First-principles data

Formula  Space group  System  Theory  Remark  Result  experiment
Cd2Hg2SeTe3  P-4m2  -  HSE06  -  theoretical widest gap near the Fermi level 0.501 eV; theoretical gap between filled and empty levels 0.501 eV  -
ClI2Li3  Imm2  neutral interstitial argon atom (Ar_{i}), 30-site supercell  HSE06  -  theoretical widest gap near the Fermi level 5.267 eV; theoretical gap between filled and empty levels 5.267 eV  -
Bi2Sb2Se3Te3  -  neutral bismuth on the tellurium site (Bi_{Te}) (3-fold site) in a sheet, 20-site supercell  TASK  doubtful: the cells may differ in a second way, such as a distortion that only some of them made, so their differences needn't come from the stated change  theoretical widest gap near the Fermi level 0.737 eV; theoretical gap between filled and empty levels 0.210 eV  -
Al2GaIn3P6  Pm  -  WC  -  theoretical widest gap near the Fermi level 1.433 eV; theoretical gap between filled and empty levels 1.433 eV  -
orthorhombic CaTiO3  Pnma  As substituting for O (5-fold site), 1 in 24  LDA  -  theoretical widest gap near the Fermi level 0.684 eV; theoretical gap between filled and empty levels 0.196 eV  undoped CaTiO3 (Pnma): band gap 3.4 eV
Cs2GeSe3  C2/m  neutral Se vacancy (site 1 of 3), 36-atom cell  r²SCAN  -  theoretical widest gap near the Fermi level 1.685 eV; theoretical gap between filled and empty levels 1.685 eV  -
perovskite O3TiY  Pnma  substitutional phosphorus on the oxygen site (P_{O}) (5-fold site), substituted fraction x = 1/24  HISS  doubtful  theoretical widest gap near the Fermi level 1.771 eV  undoped O3TiY (orthorhombic perovskite, Pnma): band gap 1.0 eV (Mott gap)
BaNiO3  P63mc  substitutional ruthenium on the nickel site (Ru_{Ni}), substituted fraction x = 1/6  GGA-PBEsol  -  theoretical widest gap near the Fermi level 0.222 eV; theoretical gap between filled and empty levels 0.212 eV  -
CdHgS2  I-42d  substitutional zinc on the cadmium site (Zn_{Cd}), substituted fraction x = 1/8  M06-HF  -  theoretical widest gap near the Fermi level 5.791 eV; theoretical gap between filled and empty levels 5.791 eV  -
S2SeZn3  P63mc  substitutional tellurium on the sulfur site (Te_{S}) (site 1 of 2), substituted fraction x = 1/16  HSE06  -  theoretical widest gap near the Fermi level 2.653 eV; theoretical gap between filled and empty levels 2.653 eV  -
kyanite (Al2O5Si)  -  substitutional tin on the silicon site (Sn_{Si}) (site 2 of 2), substituted fraction x = 1/4  HSE06  -  theoretical widest gap near the Fermi level 6.030 eV; theoretical gap between filled and empty levels 6.030 eV  undoped Al2O5Si (kyanite, P-1): band gap 9.4 eV (300 K, normal-incidence specular reflectance)
pyrite-type SnO2  Pa-3  Ir substituting for Sn, 1 in 8  HSE06  doubtful  theoretical widest gap near the Fermi level 1.457 eV  undoped SnO2 (rutile, P42/mnm): band gap 3.7 eV (0 K)
F3Li2Rb  I4/mmm  neutral fluorine vacancy (V_{F}) (4-fold site), 30-site supercell  B3PW91  -  theoretical widest gap near the Fermi level 6.511 eV; theoretical gap between filled and empty levels 2.345 eV; net spin moment of the cell 1 μB; largest spin moment on one atom 0.016 μB  -
Cu2RbS4V  Ama2  -  HLE17  -  theoretical widest gap near the Fermi level 1.262 eV; theoretical gap between filled and empty levels 1.262 eV  band gap 1.45 eV (optical measurement)
Cl6In2RbSc  R3  neutral scandium on the indium site (Sc_{In}) (site 2 of 2), 40-site supercell  HSE06  -  theoretical widest gap near the Fermi level 3.049 eV; theoretical gap between filled and empty levels 0.000 eV; net spin moment of the cell 2 μB; largest spin moment on one atom 0.553 μB  -
SrZnOTe  P63mc  -  evGW0@r2SCAN  -  theoretical widest gap near the Fermi level 3.159 eV; theoretical gap between filled and empty levels 3.159 eV  -